Ga2AlP3 (P3m1, trigonal), (11-20) slab, 7.8 Å thick layer by DFT-LDA → CBM depth below vacuum 4.5 eV
TiTaAlC (P-3m1, trigonal), (10-10) slab, 8.0 Å thick layer by DFT (PBE) → electronic density of states near the Fermi level (within about 0.2 eV) 0.596 states/eV per atom
CoNi2Si6 (Immm, orthorhombic), substitutional aluminum on the silicon site (Al_Si) (next to 2 Co and 2 Ni), 1/24 substitution by DFT (PBEsol) → substitution energy E_sub -0.2 eV
L12 TiRh3 by r2SCAN meta-GGA → lattice constant a 3.825 angstrom [expt.: a = 3.821 Å (AuCu3 type)]
ordered W0.5Mo0.5Se2 (P-3m1, trigonal), neutral molybdenum vacancy (V_Mo), supercell of 36 atoms by rev-vdW-DF2 (remark: doubtful: the moment doesn't fit the electron count, so bands are partly filled on this k-mesh) → total magnetization of the cell 0.693 μB, maximum local spin moment 0.112 μB
ordered MoTe0.5S1.5, sheet by HSE03 → CBM depth below vacuum 3.9 eV
MoRu (P-6m2, hexagonal), substitutional chromium on the molybdenum site (Cr_Mo), 1/18 substitution by PET-OMat-S (machine-learned potential) → substitution energy E_sub 0.1 eV
MgZnSSe (Cm) by DFT (PBEsol) → average volume per atom 23 Å³ per atom
ScGe2SbS5 (P3m1, trigonal) by rVV10 → formation energy -0.8 eV/atom
Ti2CN (R-3m, rhombohedral), (11-20) slab, 6.0 Å thick layer by r2SCAN meta-GGA → surface energy 3.4 J/m^2
Co3Al8 (C2/m) by SevenNet-0 (machine-learned potential) → formation energy -0.3 eV/atom
zinc-blende SiC, substitutional bismuth on the silicon site (Bi_Si), 1/27 substitution by DFT (PBE) (remark: doubtful) → substitution energy E_sub 5.8 eV
CsTlClBr (P4mm), (110) surface, 13.7 Å film by HSE06@PBE → ionization potential 5.8 eV
Hf3CN2 (P-3m1, trigonal), substitutional boron on the carbon site (B_C), 1/4 substitution by DFT-LDA → substitution energy E_sub 1.1 eV
CoCu (R-3m, rhombohedral), (11-20) slab, 5.0 Å thick layer by EAM (force field) → surface energy 2.0 J/m^2
WMoGeSi3 (P4mm) by DFT (PBE) → lattice constant a 3.252 angstrom, unit-cell parameter c 7.983 angstrom
Al4P2S3 (P-6m2, hexagonal), (11-20) slab, 7.5 Å thick layer by DFT (PBE) → average nearest-neighbor distance 2.291 angstrom, film thickness t from the outermost nuclear positions 8.705 angstrom, shortest interatomic distance d_min 2.257 angstrom
lacunar spinel GaTa4Se8, (001) slab, 15.5 Å thick layer by MACE-MPA-0 (machine-learned potential) → surface energy 0.3 J/m^2
Ga3Te2Se, sheet by DFT-LDA → CBM depth below vacuum 3.7 eV
BiSbSeTe2 (Cm, monoclinic), neutral hydrogen in an interstitial position (H_i), supercell size: 30 atoms, reference: pure elements by r²SCAN+D3(BJ) (remark: doubtful: it includes the strain energy of another functional's geometry) → E_f 1.3 eV
ZrTiN2 (R-3m), neutral Ti vacancy, 28-atom cell by LAK → electronic density of states near the Fermi level (within about 0.4 eV) 0.282 states/eV per atom
YCrO3 (Pnma), (001) surface, 10.4 Å film by DFT (PBEsol) (remark: not the ground state) → average nearest-neighbor distance 1.996 angstrom, film thickness t from the outermost nuclear positions 9.446 angstrom, shortest interatomic distance d_min 1.885 angstrom
AgBF4 (Cmcm, orthorhombic) by r2SCAN meta-GGA → average volume per atom 13 Å³ per atom [expt.: AgBF4 (Pnma): volume 12.09 Å³/atom (diffraction)]
InGaAl3N5 (R3m, rhombohedral), substitutional mercury on the indium site (Hg_In), 1/4 substitution by DFT (PBE) → substitution energy E_sub 2.9 eV